First-principles data

Crystal	Symmetry	System	Method	Remark	Result	measured
Ta3Be2	P4/mbm	(100) surface	r2SCAN	-	surface formation energy 3.07 J/m2	-
CuMg4O2(AsO4)2	P-1	-	Boltzmann equation in r²SCAN+U	without scattering by spins	lattice thermal conductivity anisotropy κ_max/κ_min at room temperature (r2SCAN+U) 1.95; smallest principal value of the r2SCAN+U lattice thermal conductivity tensor at room temperature 4.44 W/(m·K); r2SCAN+U BTE lattice thermal conductivity κ_lat at room temperature, averaged over x, y and z 6.91 W/(m·K)	-
tetragonal samarium vanadate	I41/amd	-	HSE06	4f levels left out	computed band-gap energy 4.51 eV	-
sarcopside ferrous phosphate	P21/c	-	HSE06, on the structure from r²SCAN+U	-	optical permittivity ε_opt 3.01	-
Rb2PtC2	P-3m1	-	r2SCAN	-	ρ_calc 4.93 g/cm3; energy above the convex hull of competing phases -50 meV atom⁻¹; E_coh 4.64 eV/atom	-
TiRhAs	Pnma	(112) surface	PBEsol	-	vacuum work function 4.47 eV	-
MgZn3Te4	I-42m	-	AMSET without the carriers' screening of phonons (r²SCAN's bands fitted to HSE06's, with spin-orbit coupling)	-	n-type Seebeck coefficient S (10¹⁹ cm⁻³, 900 K, AMSET) -235 μV/K; polar optical phonon scattering rate of electrons in the pure crystal at 900 K 93.8 per ps; POP share of the total electron scattering rate at 900 K (pure crystal) 92 %; AMSET n-type conductivity at 900 K for n = 10¹⁹ cm⁻³ 110 S/cm	-
Bi8Te3	R-3m	-	r²SCAN+rVV10	-	cell volume per atom 35.0 A^3/atom	-
MgGa2SiN4	I-42m	temperature: 300, grain: 20, mass of: Ga, mass: 26.0	Boltzmann equation in r²SCAN, with Ga's mass set to 26	-	κ_l,avg (300 K, BTE, r2SCAN, mass of one element modified) 111.91 W/(m·K); largest principal value of the r2SCAN BTE lattice thermal conductivity tensor at room temperature with the mass of one element artificially altered 113.56 W/(m·K); r2SCAN BTE phonon thermal conductivity κ_ph in the direction of poorest heat conduction at room temperature, with one element assigned a different mass 108.61 W/(m·K); κ_L,max/κ_L,min at room temperature (r²SCAN, BTE, mass of one element modified) 1.05; isotopically pure average lattice thermal conductivity at room temperature (r2SCAN, BTE, one element's mass changed) 119.96 W/(m·K); average phonon linewidth-to-frequency ratio at room temperature from the r2SCAN Boltzmann transport equation with the mass of one element modified 0.27 %	-
Fe2Al4O9	P-3c1	temperature: 300	r2SCAN	-	r2SCAN BTE 4ph share of heat-carrying phonon scattering at room temperature 3.7 %; mean free path above which phonons carry half of the heat at room temperature (Boltzmann transport, r²SCAN) 70.3 nm	-
Sc2Pt	Pnma	(001) surface	r2SCAN	-	surface formation energy 1.36 J/m2	-
NaInGeSe4	I-4	-	r2SCAN	-	cell volume per atom 28.6 A^3/atom	-
DyMoC2	Pnma	-	r2SCAN	-	G 114 GPa; modulus of elasticity in tension 289 GPa	-
strontium arsenate (Sr3(AsO4)2)	R-3m	-	r²SCAN+rVV10	-	net magnetic moment μ 0.00 μB per atom	-
MgZnSeS	P3m1	-	Boltzmann equation in r²SCAN+rVV10	-	Wigner coherence term as a fraction of the total lattice thermal conductivity at room temperature (r2SCAN, Boltzmann transport) 0.44 %; ratio of largest to smallest principal lattice thermal conductivity at room temperature from the phonon Boltzmann equation at the r²SCAN level 1.39; lattice thermal conductivity along the least conductive direction at room temperature (BTE, r2SCAN) 13.60 W/(m·K); mean fractional phonon linewidth at room temperature from r²SCAN Boltzmann transport calculations 1.02 %; average κ_L at room temperature (BTE, r2SCAN) 17.10 W/(m·K)	-
α-molybdenum ditelluride	-	-	r²SCAN+rVV10	-	heat of formation -0.31 eV/atom	MoTe2 (P21/m): formation enthalpy -84 kJ/mol (powder, 298.15 K, quoted from O'Hare and Hope)
MnNiAs	Pnma	-	r2SCAN	-	site magnetic moment (max.) 3.92 Bohr magnetons; magnetic polarization J 1.12 T; absolute spin polarisation at the Fermi level 78 %; magnetic energy difference ΔE = E_other − E_FM (lowest-energy other order) 18 meV per magnetic atom	-
Ca3Pt2Bi3	Cmcm	-	r²SCAN+rVV10	-	cell volume per atom 25.8 A^3/atom	-
Ho6Mn23	Fm-3m	-	r2SCAN	-	heat of formation -0.11 eV/atom	-
sodalite-type tetracalcium trialuminate	-	-	r²SCAN+rVV10	-	heat of formation -3.31 eV/atom	-
Li5PSe4Cl2	Amm2	(010) surface	r²SCAN+rVV10	-	ionization energy 5.97 eV	-
GeNbTe6	C2/m	-	r²SCAN+rVV10, from the optical spectrum	-	plasma frequency of the Drude term 2.25 eV	-
YAgBi2	P4/nmm	-	phonons alone in r²SCAN, at 300 K	-	electron mean free path at room temperature 10.2 nm	-
Ta2AsS10	P21212	-	HSE06 with spin-orbit coupling where it matters, averaged at 300 K	-	average effective mass of holes with the HSE06 hybrid functional 3.07 m₀	-
YSc2O4	Pm	-	r2SCAN	-	net magnetic moment μ 0.02 μB per atom	-
Ti5Ga3O	P63/mcm	-	PBEsol	-	heat of formation -1.04 eV/atom	-
Ta5Nb5Mo2	P4/mmm	-	r2SCAN	-	heat of formation -0.07 eV/atom	-
Lu2CoGa8	P4/mmm	-	G0W0@r²SCAN	-	G0W0 electron lifetime at 2 eV 13.2 fs; λ_IMFP of electrons at an energy of 2 eV (G0W0) 8.6 nm; λ_IMFP of electrons at an energy of 5 eV (G0W0) 1.7 nm; hot-hole lifetime at 2 eV (G0W0) 6.8 fs; inelastic scattering length of holes at 2 eV in the G0W0 approximation 2.5 nm	-
sodium yttrium sulfide (NaYS2)	R-3m	-	r2SCAN	-	computed band-gap energy 2.71 eV	NaYS2 (R-3m): optical gap 4.01 eV (at room temperature, from photoluminescence excitation spectra, on an Eu-doped single crystal)
YCoGe2	Cmcm	-	r2SCAN	-	line resistivity at 8 nm linewidth and 300 K (square cross-section, r2SCAN with any spin-orbit coupling correction) 22.2 μΩ·cm; r2SCAN Drude scattering time τ of electrons at room temperature, including any SOC correction 10.8 fs; r2SCAN Ziman electron-phonon resistivity at 77 K, SOC-corrected where applicable 3.48 μΩ·cm; bare plasma frequency from the r2SCAN functional, after any correction for spin-orbit effects 4.65 eV; (1/ρ)(dρ/dT) of the phonon-limited resistivity at room temperature in r2SCAN with any SOC correction 0.359 % per K; resistivity anisotropy ρ_max/ρ_min (r2SCAN, with any spin-orbit correction) 4.29	-
Y3Au3Sb4	I-43d	-	AMSET without the carriers' screening of phonons (r²SCAN's bands fitted to HSE06's, with spin-orbit coupling)	-	POP share of the total electron scattering rate at 600 K (pure crystal) 94 %; best-to-worst-axis S²σ ratio at 600 K from AMSET, at the electron concentration that maximizes the best-axis S²σ 1.0; maximum n-type power factor along the best axis at 600 K (AMSET) 65.2 μW/(cm K²); AMSET n-type conductivity at 600 K for n = 10¹⁹ cm⁻³ 212 S/cm; electron drift mobility μ computed using AMSET at a carrier density of 10¹⁹ cm⁻³ and 600 K 133 cm2/V·s	-
GaAlSb2	R3m	-	HSE06+D3	without LO-TO splitting	maximum zone-center phonon frequency (no LO-TO splitting) 341 cm-1	-